CaAg2GeS4 [I222], +1.5% uniaxial strain along [100] / DFT-LDA (remark: doubtful: differences from other cells or methods may come from unequal k-meshes, smearings or other settings; without LO-TO splitting) / top optical phonon: 389 cm⁻¹
rhombohedral Ga6AlP3Bi4 [#160] / DFT (PBEsol) (remark: without LO-TO splitting) / top optical phonon: 344 cm⁻¹
NaBiSeTe [R3m] / DFT (PBEsol) / volume: 29.1 Å³ per atom
orthorhombic NbMo [#65] / PET-OMAD-S (machine-learned potential) (remark: without LO-TO splitting) / top optical phonon: 236 cm⁻¹
Cs2RbK3TeS2Se3 [P1] / PET-MAD-S 1.6 (machine-learned potential) / energy of formation: -1.11 eV per atom
monoclinic Nb3W2Mo [#10] / DFT (r2SCAN) / lowest optical phonon at the zone centre (negative if imaginary): 105.1 cm⁻¹
tetragonal AgTi2As3 [#115] / DFT (r2SCAN) (remark: without LO-TO splitting) / top optical phonon: 257 cm⁻¹
tetragonal ThNBr [#129], under biaxial strain of -1.5% in the (001) plane / DFT-LDA (remark: doubtful: it relaxed to a cell whose proportions differ from the given one's by over 8%) / lowest optical phonon at the zone centre (negative if imaginary): 88.66 cm⁻¹
orthorhombic Ca2Pd4SiGeSb2 [#38] / vdW-DF-cx (remark: doubtful: it includes the strain energy of another functional's geometry) / energy of formation: -0.72 eV per atom
trigonal Nb6CN5 [#164] / PET-OMat-S (machine-learned potential) / bulk modulus: 278 GPa
triclinic Si2Sb2TeSe5 [#1] / DFT (r2SCAN) / calculated band gap: 0.81 eV
tetragonal Na4Be4AsP3 [#107], at a pressure of 9 GPa / hybrid DFT (HSE06) / calculated band gap: 2.18 eV
tetragonal Ta2AuSi [#123] / rSCAN / calculated band gap: 0.00 eV
tetragonal Hg2SnPbP4 [#82] / N12 (remark: without LO-TO splitting) / top optical phonon: 333 cm⁻¹
TiCo3 [R-3m] / optB88-vdW / net moment: 0.62 μB per atom
trigonal ordered Sc0.25Al0.75N [#156] / DFT (r2SCAN) / volume: 11.4 Å³ per atom
monoclinic YNi3ZnAl [#10] / BLYP / energy of formation: -0.57 eV per atom
tetragonal NaBiS2 [#141] / N12 (remark: doubtful) / static permittivity: 38.3
Mn4Co4BiSb3 [P-43m], on the lattice of Mn4Rh4BiSb3 / DFT (PBEsol) / mean distance to the nearest neighbour: 2.593 Å / mean distance from the Co site to its 8 nearest neighbours: 2.619 Å
monoclinic ordered ZrTe0.75S0.25 [#6] / DFT (PBEsol) / density of states within about 0.4 eV of the Fermi level: 0.469 states/eV per atom / shear modulus (Hill average): 41.60 GPa / Young's modulus (Hill average): 109.4 GPa / highest zone-centre vibration of the computed cell: 280.2 cm⁻¹ / Poisson's ratio (Hill average): 0.315 / longitudinal speed of sound in a polycrystal: 4.599 km/s
tetragonal MgAg2SnSe4 [#121], under biaxial strain of +0.5% in the (100) plane / DFT (r2SCAN) / volume: 27.5 Å³ per atom
tetragonal AgCr2BiF8 [#97] / EV93 / net moment: 0.67 μB per atom
MgAl2O4 spinel / DFT (r2SCAN) / volume: 9.4 Å³ per atom [experiment: volume 9.45 Å³/atom (diffraction)]
tetragonal CaPdAgSi2 [#119] / DFT (PBEsol) / density of states within about 0.2 eV of the Fermi level: 0.432 states/eV per atom / shear modulus (Hill average): 45.09 GPa / Young's modulus (Hill average): 118.4 GPa / elastic constant C11: 162.9 GPa / elastic constant C12: 53.63 GPa / elastic constant C13: 87.68 GPa
Bi4SSe5 [C2/m] / r²SCAN+D3(BJ) (remark: doubtful: it includes the strain energy of another functional's geometry) / energy of formation: -0.36 eV per atom
orthorhombic LiSbS2 [#62] / BEEF-vdW (remark: doubtful) / hole mass (harmonic mean over directions): 1.234 m_e
tetragonal BaZnAsF [#129] / PET-OMAD-S (machine-learned potential) (remark: without LO-TO splitting) / top optical phonon: 263 cm⁻¹
tetragonal CdSnGe2As4 [#82] / AM05 / volume: 26.8 Å³ per atom
AlB2N3 [Cm], -1% biaxial strain in the (001) plane / DFT-LDA / volume: 8.3 Å³ per atom
monoclinic Y2Ag2Se3S [#8], at a pressure of 4 GPa / DFT (PBEsol) (remark: without LO-TO splitting) / top optical phonon: 299 cm⁻¹
rhombohedral YLiSTe [#166] / DFT-LDA / volume: 23.5 Å³ per atom
trigonal Ti3MoCu2 [#164] / DFT (r2SCAN) / resistivity at 300 K: 43.7 μΩ cm